- C1 Ge1 Si6 (P3m1, trigonal): PET-OMat-S (machine-learned potential) mean atomic volume 18.2 Å³/atom
- S8 Si1 V4 (F$\bar{4}$3m, cubic): r2SCAN meta-GGA (remark: doubtful) mean atomic volume 17.1 Å³/atom
- Mn3 Nb2 Sn1 (R$\bar{3}$m, rhombohedral): HSE06 hybrid DFT (remark: doubtful) mean atomic volume 17.7 Å³/atom
- Li2O (Fm-3m), +0.5% uniaxial strain along [001]: DFT (PBEsol) mean atomic volume 8.1 Å³/atom [lab value: unstrained Li2O (Fm-3m): volume 8.23 Å³/atom (diffraction)]
- Ag1 K5 O2 S1 (P4/mmm, tetragonal): HSE06 hybrid DFT mean atomic volume 27.9 Å³/atom
- C3 Si1 V2 Zr2 (Imm2, orthorhombic): DFT (PBEsol) mean atomic volume 12.2 Å³/atom
- RuRhGaGe (F-43m): OFR2 mean atomic volume 13.5 Å³/atom
- C5 Nb1 Si4 (P3m1, trigonal): DFT-LDA mean atomic volume 10.9 Å³/atom